Computed values

3R-CaGe2 (R-3m, no. 166) / DFT-LDA / N(E) within ~0.2 eV of E_F: 0.193 states/eV per atom / avg. Fermi velocity v_F: 4.527 10⁵ m/s
Mo3Al (Pm-3m, no. 221), on the lattice of Mo3Ni / DFT-LDA / N(E) within ~0.2 eV of E_F: 0.750 states/eV per atom / avg. Fermi velocity v_F: 4.667 10⁵ m/s
TiCoCu2 (P4mm) / DFT-LDA (remark: doubtful) / N(E) within ~0.2 eV of E_F: 0.553 states/eV per atom
Hf2Au (I4/mmm, no. 139) / DFT (PBEsol) / N(E) within ~0.2 eV of E_F: 0.362 states/eV per atom / avg. Fermi velocity v_F: 4.945 10⁵ m/s / direction-averaged Drude plasma frequency: 3.755 eV / unscreened plasma energy in the basal plane: 3.856 eV / intraband plasma frequency ω_p (E ∥ c): 3.545 eV / directionally averaged resistivity–mean free path product: 19.64 10⁻¹⁶ Ω m²
AlZrCN (R3m, no. 160) / revTPSS / N(E) within ~0.2 eV of E_F: 0.048 states/eV per atom
fluorite-type CuAl2 (Fm-3m, no. 225) / DFT (PBEsol) / N(E) within ~0.2 eV of E_F: 0.280 states/eV per atom / avg. Fermi velocity v_F: 11.35 10⁵ m/s / direction-averaged Drude plasma frequency: 8.050 eV / directionally averaged resistivity–mean free path product: 9.138 10⁻¹⁶ Ω m²
Al2La (Fd-3m, no. 227), on the lattice of Mg2La / r2SCAN meta-GGA / N(E) within ~0.2 eV of E_F: 0.694 states/eV per atom
alpha-Sc, -4.5% uniaxial strain along [0001] / DFT (PBEsol) / N(E) within ~0.2 eV of E_F: 1.730 states/eV per atom / avg. Fermi velocity v_F: 2.766 10⁵ m/s / direction-averaged Drude plasma frequency: 4.236 eV / unscreened plasma energy in the basal plane: 3.454 eV / intraband plasma frequency ω_p (E ∥ c): 5.473 eV / directionally averaged resistivity–mean free path product: 8.480 10⁻¹⁶ Ω m²
TiTaSi2 (P4/mmm, no. 123) / LAK / N(E) within ~0.2 eV of E_F: 0.539 states/eV per atom
ZrTaC2 (P-6m2, no. 187), on the lattice of ZrWC2 / DFT (PBEsol) / N(E) within ~0.2 eV of E_F: 0.523 states/eV per atom / avg. Fermi velocity v_F: 3.949 10⁵ m/s / direction-averaged Drude plasma frequency: 5.136 eV / unscreened plasma energy in the basal plane: 4.798 eV / intraband plasma frequency ω_p (E ∥ c): 5.754 eV / directionally averaged resistivity–mean free path product: 9.327 10⁻¹⁶ Ω m²
HfNbC2 (P4/mmm, no. 123) / r2SCAN meta-GGA / N(E) within ~0.2 eV of E_F: 0.282 states/eV per atom / avg. Fermi velocity v_F: 7.516 10⁵ m/s / Voigt–Reuss–Hill shear modulus: 210.4 GPa / Hill-averaged Young's modulus: 504.2 GPa / C11: 545.2 GPa / C12: 166.6 GPa
ordered Ta0.5Nb0.5C (R-3m, no. 166) / DFT (PBEsol) / N(E) within ~0.2 eV of E_F: 0.336 states/eV per atom / avg. Fermi velocity v_F: 7.686 10⁵ m/s / Voigt–Reuss–Hill shear modulus: 226.2 GPa / Hill-averaged Young's modulus: 553.1 GPa / C11: 620.8 GPa / C12: 166.3 GPa
Nb2CN (P4/mmm, no. 123) / LDA (VWN) / N(E) within ~0.2 eV of E_F: 0.415 states/eV per atom / avg. Fermi velocity v_F: 8.321 10⁵ m/s
HfTi2C3 (I4/mmm, no. 139) / DFT (PBE) / N(E) within ~0.2 eV of E_F: 0.139 states/eV per atom
CaCuO2 (P4/mmm, no. 123) / r2SCAN meta-GGA / N(E) within ~0.2 eV of E_F: 0.171 states/eV per atom / avg. Fermi velocity v_F: 6.844 10⁵ m/s / direction-averaged Drude plasma frequency: 4.356 eV / unscreened plasma energy in the basal plane: 5.319 eV / intraband plasma frequency ω_p (E ∥ c): 0.581 eV / directionally averaged resistivity–mean free path product: 18.50 10⁻¹⁶ Ω m²
Si5Sn (R32, no. 155) / vdW-DF-cx / N(E) within ~0.2 eV of E_F: 0.438 states/eV per atom
L12 Ag3In, -1.5% biaxial strain in the (001) plane, other dimensions held / r2SCAN meta-GGA (remark: doubtful) / N(E) within ~0.2 eV of E_F: 0.280 states/eV per atom / strain energy: 4.690 meV per atom
CuAl4 (I4/m, no. 87) / DFT (PBEsol) / N(E) within ~0.2 eV of E_F: 0.356 states/eV per atom / direction-averaged Drude plasma frequency: 9.804 eV / unscreened plasma energy in the basal plane: 9.416 eV / intraband plasma frequency ω_p (E ∥ c): 10.54 eV / directionally averaged resistivity–mean free path product: 6.837 10⁻¹⁶ Ω m² / ρλ perpendicular to the c-axis: 7.410 10⁻¹⁶ Ω m²
W3Re (P4_2/mmc, no. 131) / DFT (PBEsol) / N(E) within ~0.2 eV of E_F: 0.732 states/eV per atom / Voigt–Reuss–Hill shear modulus: 139.1 GPa / Hill-averaged Young's modulus: 366.1 GPa / C11: 607.7 GPa / C12: 192.6 GPa / C13: 193.4 GPa
Ni3Si (Pm-3m), -2.4% uniaxial strain along [110], other dimensions held / DFT (PBEsol) (remark: doubtful) / N(E) within ~0.2 eV of E_F: 0.440 states/eV per atom
D022 NbAl3 / DFT (PBEsol) / N(E) within ~0.2 eV of E_F: 0.133 states/eV per atom / direction-averaged Drude plasma frequency: 1.653 eV / unscreened plasma energy in the basal plane: 1.611 eV / intraband plasma frequency ω_p (E ∥ c): 1.732 eV / directionally averaged resistivity–mean free path product: 73.55 10⁻¹⁶ Ω m² / ρλ perpendicular to the c-axis: 78.22 10⁻¹⁶ Ω m²
Pb2Si (Fm-3m, no. 225) / DFT (PBE) / N(E) within ~0.2 eV of E_F: 0.402 states/eV per atom / avg. Fermi velocity v_F: 7.489 10⁵ m/s
AuIn2 (Fm-3m), +1.6% biaxial strain in the (001) plane, other dimensions held / r2SCAN meta-GGA / N(E) within ~0.2 eV of E_F: 0.341 states/eV per atom / avg. Fermi velocity v_F: 11.90 10⁵ m/s / strain energy: 4.648 meV per atom / average in-plane stress (σ_xx + σ_yy)/2 (tensile > 0): 2.035 GPa
NiAl (P-6m2, no. 187), on the lattice of TiAl / r2SCAN meta-GGA / N(E) within ~0.2 eV of E_F: 0.701 states/eV per atom / avg. Fermi velocity v_F: 3.935 10⁵ m/s / max. atomic spin moment m_s: 0.000 Bohr magnetons / direction-averaged Drude plasma frequency: 4.833 eV / unscreened plasma energy in the basal plane: 4.009 eV / intraband plasma frequency ω_p (E ∥ c): 6.158 eV
TiTaC2 (R-3m, no. 166) / LAK / N(E) within ~0.2 eV of E_F: 0.266 states/eV per atom / avg. Fermi velocity v_F: 7.603 10⁵ m/s
rock-salt HfC (Fm-3m), +1% biaxial strain in the (001) plane / DFT-LDA / N(E) within ~0.2 eV of E_F: 0.147 states/eV per atom / direction-averaged Drude plasma frequency: 3.461 eV / unscreened plasma energy in the basal plane: 3.486 eV / intraband plasma frequency ω_p (E ∥ c): 3.408 eV / directionally averaged resistivity–mean free path product: 27.95 10⁻¹⁶ Ω m² / ρλ perpendicular to the c-axis: 27.39 10⁻¹⁶ Ω m²
AgAl (I4_1/amd, no. 141) / r2SCAN meta-GGA / N(E) within ~0.2 eV of E_F: 0.340 states/eV per atom / avg. Fermi velocity v_F: 10.34 10⁵ m/s
Ir, +5.4% shear strain between [001] and [110] / DFT (PBE) / N(E) within ~0.2 eV of E_F: 0.979 states/eV per atom / avg. Fermi velocity v_F: 7.392 10⁵ m/s / direction-averaged Drude plasma frequency: 10.39 eV / directionally averaged resistivity–mean free path product: 3.725 10⁻¹⁶ Ω m² / strain energy: 34.52 meV per atom / τ: 14.12 GPa; vs measured: Ir (Fm-3m): product of resistivity and mean free path = 3.8 10⁻¹⁶ Ω m² (film, 295 K, by Fuchs' model, Fuchs-Sondheimer fit of resistivity against thickness)
YAuGe (P6_3mc, no. 186) / DFT (PBE) (remark: doubtful) / N(E) within ~0.2 eV of E_F: 0.147 states/eV per atom
B2 RuAl, +1.5% shear strain between [110] and [001] / DFT (PBEsol) / N(E) within ~0.2 eV of E_F: 0.778 states/eV per atom / avg. Fermi velocity v_F: 5.659 10⁵ m/s / direction-averaged Drude plasma frequency: 7.893 eV / directionally averaged resistivity–mean free path product: 5.510 10⁻¹⁶ Ω m² / strain energy: 1.259 meV per atom / τ: 2.048 GPa
VZrTiN3 (I4mm, no. 107), on the lattice of HfZrTiN3 / DFT-LDA / N(E) within ~0.2 eV of E_F: 0.627 states/eV per atom / max. atomic spin moment m_s: 0.025 Bohr magnetons
Li3Si (Pm-3m, no. 221) / DFT (PBEsol) / N(E) within ~0.2 eV of E_F: 0.518 states/eV per atom / avg. Fermi velocity v_F: 6.463 10⁵ m/s / direction-averaged Drude plasma frequency: 6.887 eV / directionally averaged resistivity–mean free path product: 8.147 10⁻¹⁶ Ω m²